We ran PBE on rock-salt InN (Fm3̄m, no. 225) (remark: without LO-TO splitting) and found that its highest Γ-point phonon frequency is 253 cm⁻¹. Measurements on InN (F-43m) find a highest zone-centre phonon of 457 cm⁻¹ (film, Raman scattering).
We ran LDA on Fe₂Co₂N (P4/mmm, no. 123) (-0.8% biaxial strain in the (001) plane) and found that its magnetization M is 1.43 μ_B/atom.
When Li2TaNbO6 (R3) is calculated with LAK, the computed smallest direct gap is 4.170 eV.
We ran rev-vdW-DF2 on Ge₂Ga₂Te₅ (R3m, no. 160) (+1.5% biaxial strain in the (0001) plane, other dimensions held) and found that its computed energy gap is 0.00 eV.
We ran LDA on Ga3As2Sb (I-4m2) (remark: without LO-TO splitting) and found that its highest Γ-point phonon frequency is 257 cm⁻¹.
When CoNiCu2 (Pmm2) (+2% uniaxial strain along [100]) is calculated with PBE (remark: doubtful), the longitudinal stress in uniaxial tension (+) or compression (−) is 3.024 GPa.
We ran PBEsol on Sr₂ZrRuO₆ (C2/m, no. 12) (-1.5% uniaxial strain along [100]) and found that its magnetization M is 0.20 μ_B/atom.
When GeO2 (P42/mnm) (on the lattice of TiO2) is calculated with PBEsol (remark: without LO-TO splitting), the highest Γ-point phonon frequency is 713 cm⁻¹. Experiment gives unstrained GeO2 (rutile, P42/mnm) a highest zone-centre phonon of 870 cm⁻¹ (single crystal, B2g, Raman).
We ran PBEsol on ordered Mg₀.₅Zn₀.₅Al₂Te₄ (F4̄3m, no. 216) and found that its formation energy is -0.43 eV atom⁻¹.
When ordered Sc₀.₅In₀.₅N (R3̄m, no. 166) is calculated with PET-OMat-S (machine-learned potential), the volume per atom is 12.3 Å^3/atom.
When chalcopyrite CuInSe₂ (at 3 GPa) is calculated with PBEsol, the volume per atom is 23.1 Å^3/atom. Measurements on CuInSe2 (I-42d) at ambient pressure find a volume of 24.26 Å³/atom (diffraction).
We ran PBEsol on Zr2GeSiS2 (P-4m2) (+0.8% biaxial strain in the (001) plane) and found that its strain-induced change in total energy is 1.964 meV per atom and its mean in-plane normal stress in the tension-positive convention is 2.324 GPa.
When ordered Mg₀.₅Zn₀.₅O (P3m1, no. 156) (+2% biaxial strain in the (0001) plane) is calculated with PBEsol, the lowest Γ-point phonon frequency excluding acoustic modes (imaginary reported as negative) is 138.0 cm⁻¹, the mean electronic dielectric constant ε∞ is 3.863 and the long-wavelength refractive index n∞ averaged over polarisation directions is 1.965.
We ran PBEsol on YLuO₃ (P3m1, no. 156) (on the lattice of LaLuO3) and found that its lowest Γ-point phonon frequency excluding acoustic modes (imaginary reported as negative) is 102.0 cm⁻¹, its mean electronic dielectric constant ε∞ is 4.422, its long-wavelength refractive index n∞ averaged over polarisation directions is 2.103 and its refractive index difference ne − no is -0.021.
When CaZn₅O₆ (Cm, no. 8) is calculated with BLYP (remark: doubtful), the hole effective mass mh* harmonically averaged over directions is 0.768 m0.
We ran r²SCAN+rVV10 on NbMo₃Se₂Te₆ (Cm, no. 8) (remark: doubtful) and found that its density of states N(E) averaged over approximately EF ± 0.4 eV is 0.307 states/eV per atom.